Computed values

1. PbTi in Cmcm: r2SCAN meta-GGA D$_{calc}$ 9.656 g/cm^3, mean nearest-neighbour distance 2.891 Å, a 4.097 Å, b 10.53 Å, c lattice constant 4.067 Å, ⟨d⟩ from the Ti site to its 9 NNs 2.964 Å
2. AgNaF$_{6}$ in R$\bar{3}$: evGW@r²SCAN computed minimum direct band gap 6.797 eV
3. MoSi2-type Ni$_{2}$Ta: r²SCAN+rVV10 heat of formation -0.32 eV atom⁻¹
4. BeCdSe2 in P-4m2: r2SCAN meta-GGA highest Γ-point phonon frequency of the simulation cell 487.5 cm^-1
5. TlNaI$_{2}$ in R3m: r²SCAN+SOC conduction-band effective mass 0.70 m_e
6. Sr2PdPtGe6 in Amm2: MACE-MPA-0 (machine-learned potential) heat of formation -0.59 eV atom⁻¹
7. RuSn2 in I4/mcm: HSE06 hybrid DFT atomic volume 19.3 A^3/atom [experiment: volume = 19.37 Å³/atom (diffraction)]
8. VSe in P6$_{3}$/mmc: HSE06 hybrid DFT (remark: not the ground state; doubtful) computed electronic band gap 1.27 eV
9. Sn$_{3}$SeS$_{5}$ in R3, uniaxial [11$\bar{2}$0] strain of -1.5%: HSE06+D3(BJ) wavenumber of the lowest-lying optical phonon at the Brillouin zone centre (negative if imaginary) 72.28 cm^-1
10. Mo$_{2}$TaSi$_{2}$C$_{5}$ in P3m1: DFT-LDA D(E) averaged from about 0.2 eV below to about 0.2 eV above E$_{F}$ 0.416 states/eV per atom
11. TiAlNb$_{2}$O$_{8}$ in C222, no. 21: TM D(E) averaged from about 0.4 eV below to about 0.4 eV above E$_{F}$ 0.522 states/eV per atom
12. TeSe$_{3}$O$_{8}$ in C2: DFT (PBEsol) bulk modulus K 30 GPa
13. CuAl2-type Fe$_{2}$B, at 4 GPa: DFT-LDA D(E) averaged from about 0.2 eV below to about 0.2 eV above E$_{F}$ 0.742 states/eV per atom, spin polarization P close to the Fermi level -25.68 %, highest spin moment of any atom 2.029 μB [experiment: Fe2B (tetragonal CuAl2-type, I4/mcm) at ambient pressure: ordered moment = 1.9 μB (for Fe)]
14. CoRu3Ni4 in P4/mmm: r2SCAN meta-GGA (remark: doubtful: the cell isn't fully relaxed) D(E) averaged from about 0.2 eV below to about 0.2 eV above E$_{F}$ 1.161 states/eV per atom, spin polarization P close to the Fermi level -18.18 %, G$_{Hill}$ 66.43 GPa, polycrystalline Young's modulus (Hill) 182.9 GPa, stiffness matrix element C11 352.5 GPa, stiffness matrix element C12 149.9 GPa
15. BaMnWO6 in P312, -2% uniaxial strain along [11-20]: CHGNet 0.3.0 (machine-learned potential) (remark: without LO-TO splitting) highest optical phonon frequency at Γ 694 cm^-1
16. Li$_{2}$CsTeCl in I4mm: DFT (PBEsol) heat of formation -1.38 eV atom⁻¹
17. Cu$_{2}$BaAs$_{2}$ in P4/nmm, under +3.6% shear between [001] and [100]: DFT (PBEsol) wavenumber of the lowest-lying optical phonon at the Brillouin zone centre (negative if imaginary) 51.98 cm^-1
18. Zr2TiS3H3Cl3 in Cm: rVV10 wavenumber of the lowest-lying optical phonon at the Brillouin zone centre (negative if imaginary) 130.1 cm^-1
19. Al$_{2}$CuSrSi in C2: DFT (PBEsol) (remark: doubtful: it relaxed to a cell whose proportions differ from the given one's by over 8%) D(E) averaged from about 0.4 eV below to about 0.4 eV above E$_{F}$ 0.233 states/eV per atom, highest Γ-point phonon frequency of the simulation cell 390.1 cm^-1
20. A15 GaV$_{3}$ in Pm$\bar{3}$n: HSE06 hybrid DFT D(E) averaged from about 0.2 eV below to about 0.2 eV above E$_{F}$ 1.253 states/eV per atom
21. TiZnO$_{3}$ in P$\bar{1}$, (001) biaxial strain, ε = -1%: r2SCAN meta-GGA wavenumber of the lowest-lying optical phonon at the Brillouin zone centre (negative if imaginary) 96.47 cm^-1, one-third of the trace of the high-frequency dielectric tensor 3.751, zero-frequency electronic refractive index (directional average) 1.937
22. Ru3CdAl4 in Pmmm: r2SCAN meta-GGA electron-phonon coupling strength λ 0.204, electron mean free path λ (300 K) 19.35 nm
23. Ga4SiGeTe2 in I-4: r²SCAN-L conduction-band effective mass 0.06 m_e
24. GaCo$_{2}$Ge in Fm$\bar{3}$m, (001) biaxial strain, ε = +1.5%: TM atomic volume 11.9 A^3/atom